DFT results

According to DFT (PBE), the (10-11) surface of CePa2 (P6/mmm) has a surface energy of 1.2 J/m2.
According to r2SCAN meta-GGA, Cd1 Cu3 Ga1 S4 (Fmm2, No. 42) has a density of 4.96 g/cm³ and a cohesive energy of 3.52 eV/atom.
According to PET-MAD, a (131)-oriented Ge1 Ni1 Si1 Y1 surface (Cmcm, No. 63) has a transition-state energy for splitting H2 by a learned potential, which relaxed the structures of -0.31 eV, an adsorption energy of whole H2 by a learned potential, which relaxed the structures of -0.57 eV and an energy of H2's fragments side by side by a learned potential, which relaxed the structures of -0.64 eV.
According to VASP (PBEsol with hybrid band edges), Na-doped SnSe (10^18.83 cm⁻³) grown at 495 °C with an anion share of 0.7 has a log10 of the holes per cm³ of 18.89, a log10 of the compensating charge per cm³ of 14.28, a log10 of the solubility per cm³ of 19.90 and a supersaturation of -0.335 eV.
According to our DFT code (r2SCAN), Ag-doped ZnTe (10^16.9 cm⁻³) grown at 520 °C with an anion share of 1 has a log10 of the holes per cm³ of 18.07, an acceptor level of 0.0702 eV and a supersaturation of -0.689 eV.
According to r2SCAN+rVV10, Cu1 N1 S1 Th1 (P4/nmm, No. 129) has a formation energy of -1.5 eV/atom.
According to PET-MAD corrected by r2SCAN+U, by classical dynamics, Sr6Ni4Ga2O17 (P-1) (element: O, temperature: 1200, vacancies: 0) has a log10 of O's tracer diffusion coefficient (or its upper limit) at 1200 K in the perfect crystal, in dynamics under a potential corrected by DFT of -5.98 cm²/s, a log10 of O's ionic conductivity (or its upper limit) at 1200 K in the perfect crystal, in dynamics under a potential corrected by DFT of -0.11 S/cm and an activation energy of O's diffusion in the perfect crystal, in dynamics under a potential corrected by DFT of 0.16 eV.
According to r2SCAN+rVV10, Ag1 C1 La1 (C2/m, No. 12) (spin-unpolarized) has a density of 7.01 g/cm³, a cohesive energy of 5.30 eV/atom and a states at Fermi level of 0.434 per eV per atom.
According to embedded-cluster CASCI(3,5) on r2SCAN orbitals, K2NaScF6:Cr³⁺ at 2 GPa has a ²E level of 1.963 eV, a ⁴T2 absorption of 1.806 eV, a Stokes shift of ⁴T2 of 0.338 eV and an emission energy of 1.468 eV.
According to VASP (RPBE), Au/Pd(111) at +1.5% strain has a d-band centre of -2.97 eV, a lowest exchange energy with the second layer of 0.15 eV, an overpotential of oxygen reduction of 0.817 V and a dissolution potential of 1.63 V.
According to r2SCAN meta-GGA, 2H-CdI2 (P-3m1) has an electronic permittivity by r2SCAN of 4.85. In experiments on CdI2 (phase not stated), the electronic permittivity is 4.6 (in the basal plane, infrared reflectivity).
At the r2SCAN meta-GGA level, ZnBe2S3 (Imm2) shows a bulk modulus of 90 GPa.
At the r2SCAN meta-GGA level, NdPO4 (P6222) (remark: 4f moments left out) shows a magnetic moment of 0.0 μB/atom.
According to r2SCAN meta-GGA, Si: silicon with 2 Si removed, in charge state +1, structure 5427f2 has an energy from the start of -1.61 eV.
At the r2SCAN meta-GGA level, a (10-12)-oriented Ac1 Ga1 Ge1 surface (P-3m1, No. 164) shows a work function of 3.6 eV.
According to r2SCAN meta-GGA, wolframite InTaO4 (P2/c) has a density of 8.23 g/cm³, an energy above competing phases of -58 meV/atom and a cohesive energy of 6.25 eV/atom.
At the r2SCAN+rVV10 level, Ag3 Br3 Cs2 Te1 (P2_1, No. 4) shows a magnetic moment of 0.0 μB/atom.
At the DFT (PBE) level, Nb9 Y1 (P4/nmm, No. 129) shows a density of 7.92 g/cm³, an energy above competing phases of 46 meV/atom, a cohesive energy of 6.66 eV/atom and a states at Fermi level of 1.52 per eV per atom.
At the r2SCAN+rVV10 level, Cs2(HF2)I (P4/mbm) shows a density of 4.42 g/cm³, an energy above competing phases of 4 meV/atom and a cohesive energy of 3.42 eV/atom.
At the DFT (PBE) level, Au3 Ba1 Ca2 (Cmcm, No. 63) shows a density of 7.75 g/cm³, an energy above competing phases of 25 meV/atom, a cohesive energy of 3.24 eV/atom and a states at Fermi level of 0.56 per eV per atom.
At the r2SCAN+rVV10 level, Br2 O5 Sc2 Sr3 (I4/mmm, No. 139) shows a magnetic moment of 0.0 μB/atom.
At the DFT (PBE) level, Au1 S2 V1 (P-6m2, No. 187) shows a magnetic moment of 0.0 μB/atom.
At the r2SCAN meta-GGA level, Bi1 Cl3 (Cmcm, No. 63) shows a density of 4.96 g/cm³, an energy above competing phases of 10 meV/atom and a cohesive energy of 2.68 eV/atom. Experiment gives Bi1 Cl3 (Pna21) a density of 4.75 g/cm³ (given as specific gravity). Experiment gives Bi1 Cl3 (phase not stated) a cohesive energy of 2.47 eV per atom (heats of formation).
At the r2SCAN meta-GGA level, fluorite-type PtAl2 shows a formation energy of -1.0 eV/atom. In experiments on it, the formation enthalpy is -252 kJ/mol (quoted from the de Boer and Pretorius compilations).
According to HSE06+D3, Nb2MoO6(SeO3)(SeO4) (C2) has a theoretical least direct gap of 4.22 eV, a density of 4.27 g/cm³ and an energy above competing phases of 55 meV/atom.
At the r2SCAN meta-GGA level, double perovskite Cs2AgInF6 (Fm-3m, No. 225) shows a formation energy of -2.6 eV/atom.
According to r2SCAN meta-GGA, Co2CuGa4 (R-3m) has a density of 8.34 g/cm³, a cohesive energy of 3.65 eV/atom and a states at Fermi level of 0.43 per eV per atom.
According to our DFT code (PBEsol), C: diamond with 4 H added, in charge state −1, structure f7be8d has an energy from the start of -4.36 eV.
At the r2SCAN+rVV10 level, As4 I1 O6 Tl1 (P6/mmm, No. 191) shows a magnetic moment of 0.0 μB/atom.
According to r2SCAN meta-GGA, Al1 Ga1 (P3m1, No. 156) has a density of 4.79 g/cm³, a cohesive energy of 3.12 eV/atom and a states at Fermi level of 0.376 per eV per atom.
According to r2SCAN+rVV10, Ba2 P2 Th1 (P-3m1, No. 164) has a volume of 37 Å³/atom.
According to VASP (PBEsol), GaP, doped with 10^17 cm⁻³ Cd, grown at 900 °C with anion share 0 (remark: an upper limit) has a log10 of the compensating charge per cm³ of 12.